ilmenite-type ZnSnO3 (R-3) by GW (G0W0 from HSE06) => calculated direct band gap 4.017 eV; vs experiment: band gap 3.7 eV (powder, optical absorption)
CuAgB2S2Se2 (C2) by PET-OMat-S (machine-learned potential) => mean atomic volume 17 A^3/atom
BaMoO4 (Cmcm) by hybrid DFT (HSE06) => calculated direct band gap 5.519 eV; vs experiment: BaMoO4 (scheelite, I41/a): optical gap 4.5 eV (powder, ball-milled 5 h at 500 rpm, crystallite size 24 nm, UV-Vis absorption)
InP (indium phosphide) (I4/m), P = 1 GPa by SOGGA => mean atomic volume 20 A^3/atom; vs experiment: InP (F-43m) at ambient pressure: volume 25.27 Å³/atom (diffraction)
Na₂AlI₃ (Immm) by DFT (r2SCAN) => D_calc 3.586 g/cc, avg. NN distance r_NN 3.240 Å, unit-cell parameter a 4.616 Å, b lattice parameter 6.536 Å, unit cell dimension c 13.93 Å, average Al-site bond length (6 nearest neighbors) 3.311 Å
wolframite-type InVO4 (P2/c) by r2SCANh => calculated direct band gap 2.790 eV
Na₂CuAs (Cmcm), -1% uniaxial strain parallel to [001] by SevenNet-l3i5 (machine-learned potential) => mean atomic volume 21 A^3/atom
BaCdPt₂Al (I4̄m2) by OFR2 => D(E) averaged from about 0.2 eV below to about 0.2 eV above E_F 0.461 states/eV per atom